DFT results

rev-vdW-DF2 gives α-GeSe (Pnma) a B<sub>0</sub> of 29 GPa. Experimentally, it has a bulk modulus of 37.9 GPa.
PBEsol+D3(BJ) gives C15 CaAl<sub>2</sub> a B<sub>0</sub> of 65 GPa. When CaAl2 (Fd-3m) is measured, the bulk modulus is 47 GPa.